{"compound": "CsCu₂Cl₃", "space_group": "Cmcm, No. 63", "method": "r2SCAN+rVV10", "electron density-of-states effective mass [m₀]": 0.44, "lightest principal electron mass [m₀]": 0.45, "electron effective mass in the heaviest direction [m₀]": 0.45, "energy separation to the next conduction band at the CBM [eV]": 2.00, "m*_DOS,h [m₀]": 4.96, "effective hole mass mh* along the direction of smallest mass [m₀]": 5.16}
{"compound": "KBH4", "space_group": "R3m", "method": "HSE", "calculated minimum direct energy gap [eV]": 7.45}
{"compound": "La₃Ni₄Ge₂", "space_group": "P-62m, No. 189", "method": "r²SCAN", "total magnetic moment per atom [μB per atom]": 0.00}
{"compound": "SrAs₂", "space_group": "P2₁/m, No. 11", "method": "r2SCAN+rVV10", "E_form [eV per atom]": -0.92}
{"compound": "Li₆MgTiN₄", "space_group": "I-4, No. 82", "method": "r²SCAN", "volume [Å³ per atom]": 9.6}
{"compound": "Hg₂SeO₂F₂", "space_group": "P2/c, No. 13", "method": "the Bethe-Salpeter equation (on r2SCAN's bands)", "total oscillator strength f_tot of the first bright exciton [per nm³]": 0.62, "exciton singlet–triplet splitting [meV]": 604.0, "lowest bright exciton oscillator strength for optimally polarised light [per nm³]": 1.9, "lowest singlet exciton binding energy from the Bethe–Salpeter equation [eV]": 0.779, "splitting between the lowest singlet and the lowest bright exciton [meV]": 163, "energy spacing from the lowest singlet exciton (S1) to the first nondark one [meV]": 0.000}
{"compound": "sodium iodide (NaI)", "space_group": "P6₃/mmc, No. 194", "method": "DD-RSH-CAM with spin-orbit coupling", "calculated Eg [eV]": 5.80, "measured": "NaI (Fm-3m): band gap 5.8 eV"}
{"compound": "Mg₂ZnBN₃", "space_group": "Pmmm, No. 47", "method": "an independent-particle absorption spectrum (r2SCAN+rVV10, shifted to HSE06's gap)", "birefringence (λ = 589 nm)": 0.262, "index of refraction at 589 nm": 2.06, "calculated absorption onset relative to the band gap [eV]": 1.40}
{"compound": "CrTeI", "space_group": "I4₁md, No. 109", "method": "r2SCAN+rVV10", "E_form [eV per atom]": -0.54}
{"compound": "CsPbF3", "space_group": "R3c", "method": "at 0 K, r2SCAN", "largest clamped electro-optic coefficient [pm/V]": 9.42, "highest clamped EO figure of merit n³r [pm/V]": 43.7, "best-direction ratio of clamped n³r to the dielectric constant along the field [pm/V]": 3.20}
{"compound": "CsTlSe", "space_group": "P6₃mc, No. 186", "method": "r²SCAN", "volume [Å³ per atom]": 40.7}
{"compound": "zirconium sulfocarbide MAX phase", "method": "r²SCAN", "lowest principal value of ρe-ph at room temperature from the r2SCAN functional [μΩ·cm]": 13.42, "resistivity ratio of the least conductive to the most conductive direction at the r2SCAN level": 2.02, "r2SCAN electron-phonon resistivity at 77 K in the Ziman approximation [μΩ·cm]": 1.32, "temperature coefficient of the phonon-limited resistivity at room temperature in r2SCAN [% per K]": 0.435, "τ_Drude (300 K, r2SCAN) [fs]": 28.5, "r2SCAN plasma frequency [eV]": 3.26}
{"compound": "KPb2", "space_group": "Imma", "method": "GGA-PBEsol", "total magnetic moment per atom [μB per atom]": 0.00}
{"compound": "Ca(OH)F", "space_group": "Pnma, No. 62", "method": "the Bethe-Salpeter equation (on r2SCAN's bands)", "total oscillator strength f_tot of the first bright exciton [per nm³]": 1.49, "exciton singlet–triplet splitting [meV]": 142.4, "lowest bright exciton oscillator strength for optimally polarised light [per nm³]": 4.5, "lowest singlet exciton binding energy from the Bethe–Salpeter equation [eV]": 1.301, "splitting between the lowest singlet and the lowest bright exciton [meV]": 0.000, "energy spacing from the lowest singlet exciton (S1) to the first nondark one [meV]": 0.000}
{"compound": "GaAlO₃", "space_group": "R32, No. 155", "method": "HSE", "calculated minimum direct energy gap [eV]": 6.21, "density ρ [g cm⁻³]": 5.31, "E_compound − E_competing phases [meV/atom]": 26, "measured": "GaAlO3 (alloy, R-3c): band gap 6.45 eV (film, XPS energy-loss onset)"}
{"compound": "O1-lithium titanium disulfide", "method": "r2SCAN+rVV10", "remark": "the magnetic order is undecided", "largest atom-resolved magnetic moment [μB]": 0.62, "magnetization [T]": 0.15, "modulus of the electron spin polarization P(EF) [%]": 27, "min(E_non-FM) − EFM [meV per magnetic atom]": 2}
{"compound": "ordered Mg₀.₂₅Hg₀.₅Zn₀.₂₅S", "space_group": "Pc, No. 7", "method": "r²SCAN", "volume [Å³ per atom]": 23.4}
{"compound": "Nb₃SbS₆", "space_group": "P6₃/mcm, No. 193", "method": "HSE", "calculated Eg [eV]": 0.46}
{"compound": "RbYO₂", "space_group": "R-3m, No. 166", "system": "temperature: 300", "method": "Boltzmann equation in r2SCAN", "average κL (r2SCAN, 300 K) [W/m-K]": 7.7, "lattice contribution to the thermal conductivity along the least conducting axis at room temperature, calculated by solving the BTE with the r²SCAN functional [W/m-K]": 4.80, "κph anisotropy ratio (max/min, 300 K, r2SCAN-BTE)": 1.92, "mean phonon Γ/ω at room temperature (r2SCAN BTE) [%]": 1.7, "coherence fraction κC/(κP + κC) at room temperature from r2SCAN BTE calculations [%]": 2}
{"compound": "K₆MgO₄", "space_group": "P6₃mc, No. 186", "method": "strained cells' stresses (r2SCAN)", "longitudinal modulus CL as entered in AMSET [GPa]": 66}
{"compound": "PtCdIn", "space_group": "I4/mmm, No. 139", "method": "GGA-PBE", "E_form [eV per atom]": -0.39}
{"compound": "ThGeTe4", "space_group": "P4mm", "method": "r2SCAN+D4", "total magnetic moment per atom [μB per atom]": 0.00}
{"compound": "Lu₂Au", "space_group": "Pnma, No. 62", "method": "r²SCAN", "volume [Å³ per atom]": 24.2}
{"compound": "chalcopyrite BeSiAs₂", "space_group": "I-42d, No. 122", "method": "r²SCAN", "total magnetic moment per atom [μB per atom]": 0.00}